Calculations on Ag2ScRuO5 [P-1, #2] with DFT (r2SCAN) yield a density of 5.72 g cm⁻³, a decomposition energy (negative if stable) of 57 meV atom⁻¹ and an E_coh per atom of 4.86 eV per atom. Calculations on CoPd3Se [P21, #4] with DFT (r2SCAN) yield a volume per atom of 15.2 Å3/atom. Calculations on Tc4CN [P-6m2, #187] with DFT (r2SCAN) yield a bulk elastic modulus of 366 GPa. Calculations on WCu [P-1, #2] with DFT (r2SCAN) yield a volume per atom of 13.8 Å3/atom. With DFT (r2SCAN), we obtain for MgAl3GeN5 [Pmn21, #31] (non-spin-polarized) a density of 3.76 g cm⁻³ and an E_coh per atom of 5.25 eV per atom. With r2SCAN+rVV10, we obtain for the (001) surface of NaSb [P21/c] a γ_surf of 0.31 J/m^2. Calculations on GdBrCl(11-20) surface [R3m, #160] with r2SCAN+rVV10 yield a γ_surf of 0.73 J/m^2. When GeV4S8 (F-43m) is measured, the ordered moment is 0.5 μB (for V, neutron diffraction). With r2SCAN+rVV10, we obtain for GeV4S8 [F-43m, #216] (remark: the magnetic order is undecided) a largest local moment of 1.33 μ_B and a μ0M of 0.00 T. Calculations on Cu2TiO4 [C2/c] with r2SCAN+U+rVV10 yield a heat of formation of -1.83 eV per atom. With DFT (r2SCAN), we obtain for TiCu3Si3 [Cmcm, #63] a heat of formation of -0.23 eV per atom. With DFT (r2SCAN), we obtain for Ti2Nb3Fe10Sn5 [Imm2, #44] a density of 8.20 g cm⁻³, a decomposition energy (negative if stable) of 150 meV atom⁻¹, an E_coh per atom of 4.56 eV per atom and a density of states at the Fermi energy of 0.47 per eV per atom. With DFT (r2SCAN), we obtain for YGa3O6 [P2/c, #13] a heat of formation of -2.52 eV per atom. Calculations on trilithium arsenide [P63/mmc, #194] with G0W0 with spin-orbit coupling yield a calculated band-gap energy of 1.67 eV. With DFT (r2SCAN), we obtain for MnCoAl2 [Fm-3m, #225] (non-spin-polarized) a density of 5.96 g cm⁻³, an E_coh per atom of 3.94 eV per atom and a density of states at the Fermi energy of 1.647 per eV per atom. In experiments on Ta2Te3 (C2/m), the volume is 25.83 Å³/atom (diffraction). Calculations on Ta2Te3 [C2/m, #12] with the learned potential PET-MAD, at its own relaxed structure and not DFT's yield an equilibrium volume predicted by a machine-learned interatomic potential of 27.93 Å3/atom, an E_f (MLIP energies, MLIP-relaxed geometries) of -0.426 eV per atom and a ΔE_MLIP vs. competing phases (all phases MLIP-relaxed) of -26 meV atom⁻¹. Calculations on ScHgAl [P63/mmc, #194] with DFT (r2SCAN) yield a heat of formation of -0.42 eV per atom.